DFT results

crystal & symmetry & system & lab value & functional & result \\
\hline
triclinic CHfSiO$_{6}$ & P1 & ε$_{biax}$ = +2% in the (100) plane & - & DFT-PBEsol & cell parameter a 4.286 Å; b 5.135 Å; lattice parameter c 5.365 Å; ρ 4.798 g/cm^3; mean nearest-neighbour distance 1.526 Å; shortest C–X distance (X in the first shell) 1.330 Å \\
FeNiB2 & Amm2 & -0.75% uniaxial strain along [100] & - & DFT-PBE & cell parameter a 2.973 Å; b 2.923 Å; lattice parameter c 7.361 Å; ρ 7.069 g/cm^3; mean nearest-neighbour distance 1.961 Å; shortest Fe–X distance (X in the first shell) 2.119 Å \\
FeGeO3 & C2/c & +1.5% biaxial strain in the (001) plane & FeGeO3 (C2/c): a = 9.787, b = 9.132, c = 5.195 Å (powder, X-ray diffraction, on the paper's own axes) & DFT-PBE & cell parameter a 10.66 Å; b 9.227 Å; lattice parameter c 5.441 Å; ρ 4.686 g/cm^3; mean nearest-neighbour distance 1.824 Å; shortest Fe–X distance (X in the first shell) 1.945 Å \\
monoclinic Mg$_{3}$Zn$_{3}$Al$_{4}$N$_{8}$ & C2 & [010] axis strained uniaxially by -3% & - & DFT-r2SCAN & cell parameter a 10.89 Å; b 6.577 Å; lattice parameter c 5.587 Å; ρ 4.062 g/cm^3; mean nearest-neighbour distance 1.925 Å; shortest Mg–X distance (X in the first shell) 2.028 Å \\
In6As3SbP2 & P31m & -3% uniaxial strain along [0001] & - & DFT-PBEsol & cell parameter a 7.492 Å; lattice parameter c 6.842 Å; ρ 5.479 g/cm^3; mean nearest-neighbour distance 2.584 Å; shortest As–X distance (X in the first shell) 2.612 Å; longest center-to-vertex distance in the As coordination polyhedron 2.630 Å \\
B2 NiAl & Pm-3m & - & a = 2.886 Å (CsCl type (B2)), density 5.98 g/cm³ (B2) & DFT-PBEsol & cell parameter a 2.866 Å; ρ 6.040 g/cm^3; mean nearest-neighbour distance 2.482 Å; shortest Al–X distance (X in the first shell) 2.482 Å; longest center-to-vertex distance in the Al coordination polyhedron 2.482 Å \\
hexagonal Ti$_{2}$Co$_{2}$GeSi & P-6 & [0001] axis strained uniaxially by -1.5% & - & DFT-r2SCAN & cell parameter a 6.075 Å; lattice parameter c 7.339 Å; ρ 6.676 g/cm^3; mean nearest-neighbour distance 2.404 Å; shortest Ti–X distance (X in the first shell) 2.549 Å; longest center-to-vertex distance in the Ti coordination polyhedron 3.181 Å \\
MoSi2-type Hf$_{2}$Cu & - & - & a = 3.17, c = 11.133 Å (X-ray powder diffraction) & DFT-r2SCAN & cell parameter a 3.160 Å; lattice parameter c 11.13 Å; ρ 12.56 g/cm^3; mean nearest-neighbour distance 2.830 Å; shortest Cu–X distance (X in the first shell) 2.830 Å; longest center-to-vertex distance in the Cu coordination polyhedron 3.160 Å \\